Simulation summary

Magnéli phase W<sub>10</sub>O<sub>29</sub> by LDA => total magnetic moment per atom 0.0 μB/atom
Eu2 Ge2 O1 S6 Zn1 in P-42<sub>1</sub>m, No. 113 by revPBE => enthalpy of formation -1.2 eV per atom
periclase (MgO) by rev-vdW-DF2 => average volume per atom 9 Å3/atom; vs expt.: volume = 9.34 Å³/atom (296 K, diffraction)
La3 Se4 in I-43d, No. 220 by r2SCAN => unit-cell parameter a 9.104 Å; vs expt.: a = 9.048 Å (Th3P4 type)
matlockite-type SrClF in P4/nmm by RPBE => enthalpy of formation -3.1 eV per atom
columbite CoNb<sub>2</sub>O<sub>6</sub> by revPBE+D3 (remark: D3 may have made this false) => low-frequency dielectric constant 29; vs expt.: static permittivity = 20.5 (ceramic, microwave frequency)
Fe2 Mn1 Si1 in Fm-3m, No. 225 by r²SCAN0 => spin moment at the Fe site 2.79 Bohr magnetons, spin moment at the Mn site 4.00 Bohr magnetons; vs expt.: ordered moment = 2.3 μB (L2_1 full Heusler, for Mn, neutron diffraction)
spinel FeCr<sub>2</sub>S<sub>4</sub> in Fd-3m, No. 227 by LAK => average volume per atom 19 Å3/atom; vs expt.: volume = 17.83 Å³/atom (diffraction)
Tl2SnS3 in C2/m by HSE06, corrected for spin-orbit coupling => computed band gap E<sub>g</sub> 1.5 eV; vs expt.: band gap = 1.44 eV (indirect)
Ag1 Ge1 Yb1 in P-62m, No. 189 by revPBE => elastic modulus C<sub>33</sub> 84.2 GPa, elastic modulus C<sub>44</sub> 43.9 GPa, elastic modulus C<sub>66</sub> 26.5 GPa; vs expt.: C33 = 39.7 GPa (ZrNiAl type, single crystal, 4.2 K, ultrasonic phase comparison), C44 = 34.4 GPa (hexagonal, single crystal, 4.2 K, zero field, ultrasonic phase comparison), C66 = 25 GPa (single crystal, 4.2 K, zero magnetic field, ultrasonic phase comparison)
chalcopyrite AgInTe<sub>2</sub> by optB86b-vdW => average volume per atom 34 Å3/atom; vs expt.: volume = 33.02 Å³/atom (diffraction)
Ce1 Na1 P2 Se6 in P2<sub>1</sub>/c, No. 14 by r²SCAN+D3 => enthalpy of formation -0.9 eV per atom